{"formula": "In2PCl", "sg": "P-6m2", "case": "at 4 GPa", "xc": "rev-vdW-DF2", "volume per atom [A^3/atom]": 28.3}
{"formula": "Ga2SeS", "sg": "P6_3mc", "case": "+1% axial strain in the [1-100] direction", "xc": "SevenNet-l3i5+D3(BJ) (machine-learned potential)", "strain-induced change in total energy [meV per atom]": 0.520, "longitudinal stress in uniaxial tension (+) or compression (−) [GPa]": 0.718}
{"formula": "AuAlTeSe", "sg": "P4/nmm", "xc": "GGA-PBE", "near-Fermi-level density of states (DOS, window half-width ≈ 0.2 eV) [states/eV per atom]": 0.252}
{"formula": "TaSiC2", "sg": "P3m1", "xc": "GGA-PBE", "remark": "doubtful: it includes the strain energy of another functional's geometry", "ΔHf [eV/atom]": 0.02}
{"formula": "KBe2BO3F2", "sg": "R32", "case": "starting from the C2 structure", "xc": "GGA-PBEsol", "mass density [g/cm^3]": 2.416, "mean NN distance [Å]": 1.593, "length of lattice vector a [Å]": 4.424, "c-axis lattice parameter [Å]": 18.72, "min. NN distance for Be [Å]": 1.526, "lab value": "density = 2.4 g/cm³ (single crystal), a = 4.429 Å (R32 layered structure, 300 K, synchrotron powder XRD)"}
{"formula": "Sc2Ge2Te5", "sg": "P-3m1", "case": "-0.75% biaxial strain in the (0001) plane", "xc": "rev-vdW-DF2", "out-of-plane strain ε⊥ for the (0001) orientation [%]": 0.577}
{"formula": "IrPd", "sg": "P-3m1", "xc": "GGA-PBE", "near-Fermi-level density of states (DOS, window half-width ≈ 0.2 eV) [states/eV per atom]": 1.253}
{"formula": "Cd4S3Se", "sg": "Pmm2", "case": "(001) biaxial strain, ε∥ = +1.6%, ε⊥ = 0", "xc": "MACE-MPA-0 (machine-learned potential)", "strain-induced change in total energy [meV per atom]": 4.189, "mean biaxial stress (tension positive) [GPa]": 1.487}
{"formula": "TaVB2", "sg": "R-3m", "xc": "GGA-PBE", "mass density [g/cm^3]": 9.544, "mean NN distance [Å]": 2.200, "length of lattice vector a [Å]": 3.162, "c-axis lattice parameter [Å]": 15.28, "avg. NN distance at the B site (6 neighbors) [Å]": 2.227}
{"formula": "CoPd", "sg": "P4/mmm", "case": "biaxial ε∥ = +1%, (001) plane", "xc": "vdW-DF", "calculated electronic band gap [eV]": 0.00, "lab value": "unstrained Pd0.5Co0.5 (alloy): band gap = 0 eV (metallic, no gap)"}
{"formula": "Ba4TiCr3O12", "sg": "Cmmm", "xc": "PBE+U", "volume per atom [A^3/atom]": 12.7}
{"formula": "GaS", "case": "sheet, -1.2% biaxial strain in its plane", "xc": "WC", "conduction band minimum below the vacuum level [eV]": 3.52}
{"formula": "BaMgSeTe", "sg": "R3m", "xc": "revPBE+D3(BJ)", "volume per atom [A^3/atom]": 30.0}
{"formula": "TiVO4", "sg": "I-4m2", "case": "biaxial ε∥ = +2.4%, (001) plane", "xc": "r²SCAN", "near-Fermi-level density of states (DOS, window half-width ≈ 0.2 eV) [states/eV per atom]": 0.564, "spin polarisation in the vicinity of the Fermi level [%]": 99.98, "largest local magnetic moment (spin contribution) [μ_B]": 0.863}
{"formula": "HfTa2Nb2C5", "sg": "P1", "case": "P1 order", "xc": "PET-OMAD-S (machine-learned potential)", "ΔHf [eV/atom]": -0.76}
{"formula": "ZrSn3S4Se4", "sg": "P3m1", "case": "(0001) biaxial strain, ε∥ = +2.4%, ε⊥ = 0", "xc": "optB86b-vdW", "CBM effective mass [m₀]": 0.53}
{"formula": "3C-carborundum", "case": "-1.2% axial strain in the [001] direction", "xc": "RPBE", "calculated smallest valence-to-conduction band gap at the same k-point [eV]": 4.500, "lab value": "unstrained SiC (3C, F-43m): smallest direct gap = 6.0 eV (298 K)"}
{"formula": "HfFeCoNi", "sg": "Pmm2", "xc": "r²SCAN", "total magnetic moment per atom [μB per atom]": 0.97}
{"formula": "In3GaAl2Sb6", "sg": "P3m1", "xc": "PBE+D3(BJ)", "remark": "doubtful: it includes the strain energy of another functional's geometry", "ΔHf [eV/atom]": -0.04}
{"formula": "neodymium manganite", "sg": "Pm-3m", "xc": "GGA-PBEsol", "remark": "not the ground state", "near-Fermi-level density of states (DOS, window half-width ≈ 0.2 eV) [states/eV per atom]": 1.656, "spin polarisation in the vicinity of the Fermi level [%]": 85.64, "largest local magnetic moment (spin contribution) [μ_B]": 3.076, "lab value": "NdMnO3 (orthorhombic perovskite, Pnma): ordered moment = 4.1 μB (for Mn, 2 K, A-type antiferromagnetic Mn order, neutron powder diffraction)"}
{"formula": "B3 aluminium arsenide", "case": "biaxial ε∥ = -1.6%, (110) plane", "xc": "GW (G0W0@PBEsol)", "calculated electronic band gap [eV]": 1.77, "lab value": "unstrained AlAs (F-43m): band gap = 2.16 eV (298 K)"}
{"formula": "YNi4Al", "sg": "P-6m2", "case": "biaxial ε∥ = +2%, (10-10) plane", "xc": "SevenNet-0 (machine-learned potential)", "volume per atom [A^3/atom]": 14.5}
{"formula": "MgZn5Se3Te3", "sg": "P3m1", "xc": "GGA-PBEsol", "Debye temperature from elastic constants [K]": 226.1}
{"formula": "SbGa2AlN4", "sg": "P3m1", "xc": "GGA-PBEsol", "mass density [g/cm^3]": 5.700, "mean NN distance [Å]": 1.963, "length of lattice vector a [Å]": 3.190, "c-axis lattice parameter [Å]": 11.38, "avg. NN distance at the Sb site (4 neighbors) [Å]": 2.306}